DFT results

Bi₄CdSrBa₄ (I222, No. 23) by DFT-PBEsol → atomic volume 41.1 Å³/atom
manganese(III) oxide (C2/c, No. 15) by r²SCAN+rVV10 → density ρ 5.20 g cm⁻³ [lab value: Mn2O3 (phase not stated): density = 4810 kg/m³, or 4.81 g/cm³]
MgCu₂O₄ (I4₁/a, No. 88) by DFT-r2SCAN → density ρ 5.33 g cm⁻³, energy above the lowest-energy combination of other phases 11 meV atom⁻¹, E_coh 4.27 eV atom⁻¹
Fe₁₁CaO₁₆ (Pm, No. 6), transition: Curie by r²SCAN+U fit to orders, Monte Carlo → T_C from J_ij fitted to energies of spin configurations 365 K
rock-salt LiBr (Fm-3m), no spin by r²SCAN+rVV10 → formation energy per atom -1.74 eV atom⁻¹ [lab value: LiBr (NaCl type, Fm-3m): formation enthalpy = -83.9 kcal/mol (298 K)]
OsLiCs₂O₆ (Fmm2, No. 42) by DFT-r2SCAN → largest atomic magnetic moment 0.81 μ_B, μ_0M 0.00 T, energy of the lowest non-ferromagnetic order relative to the ferromagnetic state -2 meV per magnetic atom
CrCaNaF₆ (P312, No. 149) by r²SCAN+U (remark: the magnetic order is undecided) → magnetic moment per atom 0.33 μB/atom
NaP (P212121) by r²SCAN+rVV10 → atomic volume 20.9 Å³/atom [lab value: volume = 21.60 Å³/atom (diffraction)]
witherite (BaCO3) (Pnma) by PBE0 → magnetic moment per atom 0.00 μB/atom
Si2As2Te (Cc) by DFT-HSE06 → calculated band gap 1.18 eV
TlGeTe3 (R-3) by r²SCAN+rVV10 → density ρ 6.78 g cm⁻³, E_coh 2.86 eV atom⁻¹, density of states at the Fermi energy 0.074 per eV per atom
K2BeF4 (F-43m) by DFT-HSE06 → calculated minimum direct energy gap 7.62 eV, density ρ 2.52 g cm⁻³, energy above the lowest-energy combination of other phases 279 meV atom⁻¹